With SevenNet-l3i5 (machine-learned potential), we obtain for trigonal RhCo$_2$Al$_3$ in No. 164 an E$_{form}$ of -0.78 eV/atom.
With PBEsol, we obtain for InGa2AlO6 in R3 (-3% uniaxial strain along [11-20]) a c-axis length of 13.69 Å, a mass density of 6.280 g/cm^3, a mean nearest-neighbor separation of 1.915 Å, a shortest Ga–X distance (X in the first shell) of 1.916 Å, a maximum first-shell Ga–neighbour separation r$_{max}$ of 2.155 Å and an average lateral strain of 1.016 %.
With PBE, we obtain for rhombohedral Li$_2$AsTaO$_6$ in No. 146 a mass density of 5.634 g/cm^3, a mean nearest-neighbor separation of 1.926 Å, an a-axis lattice constant of 5.106 Å, a c-axis length of 14.32 Å and a mean distance between the arsenic site and the 6 closest atoms of 1.881 Å.
Calculations on h-BN in No. 194 (under 1 GPa pressure) with HSE06@PBE yield a calculated minimum vertical band gap of 4.742 eV. As measured, BN (hexagonal (layered), P63/mmc) has a smallest direct gap of 6.42 eV (film, 300 K, photocurrent excitation spectroscopy).
With r2SCAN+rVV10, we obtain for hexagonal TiPBr in No. 187 (+1.5% equibiaxial strain in (0001), other strain components zero) (remark: doubtful: the gap is so narrow that the bands may be crossed or inverted) a calculated minimum vertical band gap of 0.220 eV.
With WC, we obtain for Au1 Na1 O4 Sc2 in No. 12 an electron band mass of 0.68 mₑ.
With PBEsol, we obtain for BiSbSeTe2 in Imm2 an a-axis lattice constant of 4.371 Å, a b-axis length of 6.146 Å, a c-axis length of 22.13 Å, a mass density of 7.429 g/cm^3 and a mean nearest-neighbor separation of 3.032 Å.
Calculations on rhombohedral InScZnO$_4$ in No. 160 with LDA yield a calculated bandgap of 1.90 eV.
Calculations on orthorhombic WAl$_3$N$_2$ in No. 44 with PET-MAD-S 1.6 (machine-learned potential) (remark: doubtful: it relaxed to a cell whose proportions differ from the given one's by over 8%) yield a bulk modulus K of 191 GPa.
Calculations on monoclinic Ge$_3$Si$_2$C$_7$ in No. 8 (-1.2% (100) biaxial strain) with PBE yield a mean atomic volume of 10.9 Å3/atom.
Calculations on monoclinic GeSiO$_4$ in No. 5 (under 3 GPa pressure) with PBE+D3(BJ) yield an electron band mass of 0.56 mₑ.
Calculations on Mg2SnGeO6 in R3 with rigid-ion Morse (force field) yield an elastic constant C$_{44}$ of 107.9 GPa.